Q: What does DFT (PBEsol) give for PtSe (space group Fm-3m, No. 225)?
A: The density of states within about 0.4 eV of the Fermi level is 0.508 states/eV per atom.

Q: What does DFT (PBEsol) give for HfAuCu4 (space group F-43m, No. 216)?
A: The density of states within about 0.4 eV of the Fermi level is 0.434 states/eV per atom.

Q: What does optPBE-vdW give for the Ca_Sr defect in SrCu2O3 (space group Pmmn, No. 59) (sublattice concentration 1/8)?
A: The density of states within about 0.4 eV of the Fermi level is 0.305 states/eV per atom.

Task: estimate the DFT (PBEsol) result for the neutral Sr_Sn defect (8-fold site) in Sr5Au2Sn5 (space group C2/m, No. 12) (36-site supercell) (remark: doubtful: a label or description may not fit the structure that was computed).
Answer: density of states within about 0.4 eV of the Fermi level 0.477 states/eV per atom

Q: What does HSE06 hybrid DFT give for Sr2ZrAlO6 (space group Fm-3m)?
A: The density of states within about 0.4 eV of the Fermi level is 0.363 states/eV per atom.

Task: estimate the HSE12 result for Sc4AsSb3 (space group Cmmm).
Answer: density of states within about 0.4 eV of the Fermi level 0.103 states/eV per atom

Q: What does AM05 give for B2 RuSi?
A: The density of states within about 0.4 eV of the Fermi level is 0.150 states/eV per atom.

Task: estimate the DFT-LDA result for Ti6NO (space group P-31c).
Answer: density of states within about 0.4 eV of the Fermi level 0.757 states/eV per atom

Q: What does r2SCAN meta-GGA give for Ag2Cu3NiSn2 (space group Pm)?
A: The density of states within about 0.4 eV of the Fermi level is 0.355 states/eV per atom.

Task: estimate the r2SCAN meta-GGA result for In3Al3N5As (space group Cm, No. 8).
Answer: density of states within about 0.4 eV of the Fermi level 0.072 states/eV per atom

Q: What does HSE06 hybrid DFT give for the Nb_Sn defect in CoSn2 (space group I4/mcm, No. 140) (Nb doping level: 25%)?
A: The density of states within about 0.4 eV of the Fermi level is 0.415 states/eV per atom.

Q: What does TASK give for a neutral Ti vacancy (site 3 of 3) in ZrTi3C3N (space group R3m) (32-atom cell)?
A: The density of states within about 0.4 eV of the Fermi level is 0.170 states/eV per atom.

Q: What does HSE06 hybrid DFT give for the Ni_Si defect in Zr2Si (space group I4/mcm, No. 140) (sublattice concentration 1/8)?
A: The density of states within about 0.4 eV of the Fermi level is 0.534 states/eV per atom.

Task: estimate the r2SCAN meta-GGA result for Y2HfZrZn12 (space group P-6m2, No. 187).
Answer: density of states within about 0.4 eV of the Fermi level 0.405 states/eV per atom and energy of mixing from YZrZn6 and YHfZn6 in the P-6m2 structure 0.008 meV/atom

Q: What does HSE06 hybrid DFT give for Mg3Y3Ir2Zn (space group P31m, No. 157)?
A: The density of states within about 0.4 eV of the Fermi level is 0.527 states/eV per atom.

Q: What does DFT (PBEsol) give for the Pd_Ni defect in MgNiSn2 (space group Cmmm, No. 65) (sublattice concentration 1/9)?
A: The density of states within about 0.4 eV of the Fermi level is 0.367 states/eV per atom.

Task: estimate the DFT (PBEsol) result for post-perovskite NaCoF3.
Answer: density of states within about 0.4 eV of the Fermi level 0.674 states/eV per atom, spin polarisation near the Fermi level -99.79 % and largest spin moment on one atom 2.611 μB
When NaCoF3 (Pnma) is measured, the ordered moment is 2.89 μB (for Co, at 4 K, by neutron diffraction, on a powder).

Q: What does r2SCAN meta-GGA give for Cd substituting for Zn in Zn3Ga5 (space group R-3m) (1 in 12)?
A: The density of states within about 0.4 eV of the Fermi level is 0.343 states/eV per atom.

Q: What does DFT (PBEsol) give for a neutral Ni vacancy (site 2 of 2) in Co2Ni3Al5 (space group P4/mmm) (40-atom cell)?
A: The density of states within about 0.4 eV of the Fermi level is 0.505 states/eV per atom.

Q: What does HSE06 hybrid DFT give for a neutral B interstitial in Mg14NiSn (space group P-6m2) (32-atom cell)?
A: The density of states within about 0.4 eV of the Fermi level is 0.320 states/eV per atom.

Task: estimate the r2SCAN meta-GGA result for SrRuO3 (space group I4/mcm, No. 140).
Answer: density of states within about 0.4 eV of the Fermi level 0.296 states/eV per atom, spin polarisation near the Fermi level -78.64 % and largest spin moment on one atom 1.248 μB
In experiments on SrRuO3 (perovskite, Pnma), the ordered moment is 1.4 μB (for Ru, neutron diffraction).

Task: estimate the OFR2 result for the Nb_Ti defect (next to 4 Bi and 8 Ti) in Ti7Bi (space group I4/mmm, No. 139) (sublattice concentration 1/28).
Answer: density of states within about 0.4 eV of the Fermi level 1.304 states/eV per atom

Task: estimate the r2SCAN meta-GGA result for the S_N defect (site 2 of 2) in hexagonal Ta2N (space group P-31m, No. 162) (sublattice concentration 1/9).
Answer: density of states within about 0.4 eV of the Fermi level 0.404 states/eV per atom

Q: What does DFT-LDA give for the neutral V_Pt defect in Ra2ScPtO6 (space group Fm-3m, No. 225) (40-site supercell)?
A: The density of states within about 0.4 eV of the Fermi level is 0.699 states/eV per atom.